We ran PBE on Ta2MoSe8 (space group Cmmm) and found that its E_f is -0.23 eV/atom. When CuPdNiSn (space group F-43m) (on the lattice of CuPdNiGa) is calculated with PBE, the magnetization M is 0.00 Bohr magnetons per atom. When Mg2HfTiO6 (space group P4/mmm) is calculated with LDA, the effective mass of electrons is 0.27 m₀. We ran r2SCAN on ZrSiGe2 (space group P-4m2) and found that its calculated band gap is 0.00 eV. We ran PBE on InAl3O6 (space group R3) (R3 order with 50% unlike pairs) and found that its V/N is 9.7 Å³/atom. When Y3Sc2InN6 (space group P3m1) is calculated with PBEsol, the V/N is 13.0 Å³/atom. When Ga5AlN6 (space group Cm) (+4.5% biaxial strain in the (100) plane) is calculated with HSE06@PBE, the calculated band gap is 2.45 eV. We ran LDA on VNiSi (space group F-43m) and found that its V/N is 12.9 Å³/atom. When antimony(III) selenide (space group Pnma) (+0.75% uniaxial strain along [010]) is calculated with PBE+D3(BJ), the V/N is 26.4 Å³/atom. In experiments on unstrained Sb2Se3 (Pnma), the volume is 26.92 Å³/atom (diffraction). When pyrite-type magnesium ditelluride is calculated with PBE, the V/N is 29.9 Å³/atom. Experiment gives MgTe2 (Pa-3) a volume of 28.89 Å³/atom (diffraction). When silicon carbide (space group Pmm2) (+4.5% biaxial strain in the (100) plane) is calculated with PBEsol, the DOS within ~0.4 eV of EF is 0.189 states/eV per atom, the strain energy is 49.96 meV atom⁻¹ and the avg. in-plane stress (+ = tension) is 13.75 GPa. We ran MACE-MPA-0+D3(BJ) (machine-learned potential) on CaMg2Sb2 (space group P-3m1) and found that its VRH shear modulus G is 27.08 GPa, its VRH Young's modulus is 67.33 GPa, its C11 is 81.81 GPa, its C12 is 32.13 GPa, its C13 is 23.31 GPa and its C33 is 73.60 GPa. We ran Tersoff (force field) on GeSi5 (space group C2/m) (-3% uniaxial strain along [010]) and found that its strain energy is 8.131 meV atom⁻¹ and its longitudinal stress in uniaxial tension (+) or compression (−) is -4.132 GPa. When KCuZrS3 (space group Cmcm) is calculated with PET-OMAD-S+D3(BJ) (machine-learned potential), the V/N is 19.5 Å³/atom. When Mn6TeSe5 (space group R32) is calculated with PBE, the magnetization M is 0.00 Bohr magnetons per atom. When Ba2ZrTiO6 (space group Pmm2) (+2% biaxial strain in the (001) plane) is calculated with WC, the calculated band gap is 2.23 eV. When unstrained Ba2ZrTiO6 (alloy, Pm-3m) is measured, the band gap is 3.3 eV (diffuse reflectance). When In2GaAs3 (space group I-4m2) (-0.8% biaxial strain in the (001) plane) is calculated with PBE, the calculated band gap is 0.00 eV. When NiCuAl2 (space group P-6m2) is calculated with RPBE, the DOS within ~0.2 eV of EF is 0.394 states/eV per atom. We ran PET-OMat-S (machine-learned potential) on GdHf2Ge2 (space group I4/mmm) and found that its E_f is -0.59 eV/atom. We ran PBE on Ag4CTe6O (space group P-62m) and found that its V/N is 24.9 Å³/atom. When Ga4TeSeS2 (space group P3m1) (-0.8% biaxial strain in the (0001) plane) is calculated with HSE06@PBE, the calculated band gap is 0.86 eV. When KTaS3 (space group R3m) (at 2 GPa) is calculated with WC, the calculated band gap is 0.36 eV. We ran PBE on BaSrTiZrO6 (space group Pmmm) and found that its direction-averaged hole mass mh (harmonic mean) is 1.232 m₀. When VNbO4 (space group Pmma) (+3% uniaxial strain along [010]) is calculated with HSE06, the magnetization M is 0.30 Bohr magnetons per atom.